DFT results

PET-MAD-S 1.6 (machine-learned potential) run on rhombohedral ordered PbS0.5Se0.5 (R-3m), +0.5% (0001) biaxial strain finished: softest optical mode frequency at q = 0 (negative if unstable) = 45.43 cm⁻¹
GGA-PBEsol run on orthorhombic Hf3MoN2 (Amm2), uniaxial strain ∥ [001]: +2.4% finished: N(E) within ~0.2 eV of E_F = 0.532 states/eV per atom, strain energy = 9.096 meV per atom, uniaxial stress (tension positive) = 8.168 GPa
WC run on NiIn2 (P-3m1) finished: computed band gap = 0.00 eV
PET-OMat-S (machine-learned potential) run on orthorhombic AgAl2Au (Cmmm) finished: cell volume per atom = 17.4 Å3/atom
GGA-PBEsol run on orthorhombic MnFe2Pd4Ni5 (Pmm2), -1% (001) biaxial strain finished: maximum first-shell Ni–neighbour separation r_max = 2.692 Å, ε_⊥ (normal to the (001) plane) = 1.167 %
GGA-PBE run on tetragonal Pr2FeGa8 (P4/mmm) finished: a = 4.335 Å, unit cell dimension c = 11.54 Å
HSE06@PBE run on beta-cristobalite SiO2 (I-42d), +1% (001) biaxial strain finished: computed lowest direct bandgap = 7.483 eV; vs lab value: unstrained SiO2 (P42/mnm): optical gap = 8.75 eV (single crystal, 290 K, optical absorption threshold)
GGA-PBEsol run on wurtzite CdSe (P6_3mc) (remark: without LO-TO splitting) finished: top zone-centre optical mode = 186 cm⁻¹
MEAM (force field) run on monoclinic PtCu (C2/m), R-3m ordering finished: cell volume per atom = 13.8 Å3/atom
GGA-PBEsol run on trigonal LaSc3O6 (P3m1) finished: cell volume per atom = 12.1 Å3/atom
r2SCAN+rVV10 run on triclinic CdZnNbVO7 (P1), -3% biaxial (001) strain at constant perpendicular cell length finished: orientationally averaged effective hole mass (harmonic average) = 2.698 m_0
HSE06@PBE run on orthorhombic MgZrN2 (Ima2) finished: computed band gap = 1.18 eV
optB88-vdW run on trigonal PtS2 (P-3m1) (remark: doubtful: it relaxed to a cell whose proportions differ from the given one's by over 8%) finished: cell volume per atom = 18.9 Å3/atom; vs lab value: volume = 18.26 Å³/atom (diffraction)
PET-OMat-S+D3(BJ) (machine-learned potential) run on tetragonal Bi2OSe2 (P4/nmm) finished: cell volume per atom = 23.8 Å3/atom
BLYP run on rhombohedral La3ScO6 (R-3) finished: computed band gap = 4.06 eV
r²SCAN run on rhombohedral ScIn2AlO6 (R3), in the ScGa2AlO6 lattice (remark: doubtful) finished: orientationally averaged effective hole mass (harmonic average) = 1.284 m_0
GGA-PBE run on Sr2Hf7O16 (R-3), -0.75% biaxial strain in the (0001) plane finished: a = 6.355 Å, unit cell dimension c = 26.93 Å, calculated density = 8.890 g/cm3, average nearest-neighbor distance ⟨d_NN⟩ = 2.114 Å, shortest Hf nearest-neighbour distance = 2.037 Å, maximum first-shell Hf–neighbour separation r_max = 2.305 Å
GFN1-xTB (tight binding) run on hexagonal NbWS2Se2 (P-6m2), +1% (0001) biaxial strain finished: N(E) within ~0.2 eV of E_F = 0.843 states/eV per atom, strain energy = 1.955 meV per atom, average in-plane normal stress (+ tensile, − compressive) = 1.680 GPa
LDA run on In3Ga2P2As3 (R3m) (remark: doubtful: the gap is so narrow that the bands may be crossed or inverted) finished: computed lowest direct bandgap = 0.091 eV
MACE-MPA-0+D3(BJ) (machine-learned potential) run on tetragonal Au2HgSiTe4 (I-42m) finished: elastic modulus C44 = 11.81 GPa, Poisson's ratio ν_H in the Hill approximation = 0.417, polycrystalline P-wave velocity = 2.808 km s⁻¹, shear sound speed (polycrystalline) = 1.061 km s⁻¹, Debye temperature (elastic) = 114.7 K
HSE06@PBE run on Zn2STe (R3m), -0.8% biaxial strain in the (0001) plane finished: computed band gap = 1.12 eV; vs lab value: unstrained ZnS0.5Te0.5 (alloy): band gap = 2.36 eV
GGA-PBEsol run on tetragonal ScHf4N5 (I4/m) finished: cell volume per atom = 11.3 Å3/atom
PBE+D3(BJ) run on monoclinic MoReS4 (Cm), +1% (100) biaxial strain finished: cell volume per atom = 17.3 Å3/atom
GGA-PBE run on CuAu-ordered GaSb0.5As0.5, +0.8% (110) biaxial strain finished: cell volume per atom = 27.2 Å3/atom